Calculated properties

* FeO4 [I-42m]: rev-vdW-DF2 average volume per atom 13.6 A^3/atom
* Pb4SSe2Te [R3m], R3m order with 30% unlike pairs: GAM (remark: doubtful: it includes the strain energy of another functional's geometry) E_f -0.36 eV per atom
* Mg3HgZnS5 [R3m], +1.5% biaxial strain in the (11-20) plane: r2SCAN ΔE vs. the undeformed cell 3.213 meV per atom, average in-plane stress (tensile positive) 1.553 GPa
* Bi2Ge3O9 [P63/m], (0001) biaxial strain, ε = +1.5%: M06-SX computed smallest valence-to-conduction band gap at the same k-point 4.938 eV
* CaLaRu4Ge4 [P4/mmm]: MACE-MPA-0 (machine-learned potential) average volume per atom 19.1 A^3/atom
* In4NPSb2 [P3m1]: PET-MAD-S 1.6 (machine-learned potential) shear modulus (VRH average) 20.30 GPa, polycrystalline Young's modulus (Hill) 54.43 GPa, second-order elastic constant C11 77.48 GPa, second-order elastic constant C12 44.11 GPa, second-order elastic constant C13 40.27 GPa, second-order elastic constant C33 113.0 GPa
* HfZrVSe6 [R3]: MGGAC computed VBM–CBM gap 0.00 eV
* CaMn2C2 [Fddd], ferromagnetic: PBEsol magnetic moment 0.31 μ_B/atom
* ZrTi2MoZn2 [Cmmm], +3% uniaxial strain along [001]: HSE12s DOS within ~0.2 eV of E_F 0.771 states/eV per atom, ΔE vs. the undeformed cell 4.446 meV per atom, applied uniaxial stress (σ > 0 for tension) 2.394 GPa
* TiV3Cr8 [P-4m2]: LDA DOS within ~0.4 eV of E_F 1.125 states/eV per atom
* SiP [R3m]: HSE06+D3(BJ) computed smallest valence-to-conduction band gap at the same k-point 2.636 eV [experiment: SiP (Cmc21): band gap 1.71 eV]
* CuClI [P-1], P-1-type order, 62% pairs of dissimilar atoms: LDA (remark: doubtful: it includes the strain energy of another functional's geometry) energy difference ΔE with respect to the P-1 arrangement having 54% dissimilar-atom pairs 29.69 meV per atom
* Ba2GeSe4 [P21/m], +3% biaxial strain in the (100) plane, other dimensions held: GLLB-SC computed smallest valence-to-conduction band gap at the same k-point 2.975 eV
* Fe5PtPdNi [Imma]: GAM computed VBM–CBM gap 0.00 eV
* Yb2AgAuIn4 [Amm2], +3% uniaxial strain along [010]: MACE-MPA-0 (machine-learned potential) average volume per atom 24.5 A^3/atom
* Ca2Ag2AlSn3 [Cm], at 0.5 GPa: r2SCAN θ_D^el 212.6 K
* Mo4IrCoSi2 [P-4m2]: v2-sregTM magnetic moment 0.18 μ_B/atom
* Gd4Fe3ReSi4 [I-42m]: PET-OMat-S (machine-learned potential) (remark: without LO-TO splitting) highest-frequency Γ mode without LO–TO splitting 386 cm-1
* Nb7C2N5 [Immm], (010) biaxial strain, ε = -1%: PBEsol average volume per atom 10.5 A^3/atom
* Hf2Fe2Zn [Immm]: SevenNet-l3i5 (machine-learned potential) lowest ω_opt(Γ) (< 0 if imaginary) 94.69 cm-1
* Sc4PtZnAlGa [R3m]: vdW-DF2 DOS within ~0.2 eV of E_F 0.597 states/eV per atom
* cubic double perovskite Pb2InNbO6: MS0 average electron effective mass 0.28 mₑ
* MgNb2C [R3m]: PBEsol E_f -0.33 eV per atom
* LuInC3N6 [R3]: WC (remark: doubtful: it includes the strain energy of another functional's geometry) E_f -0.33 eV per atom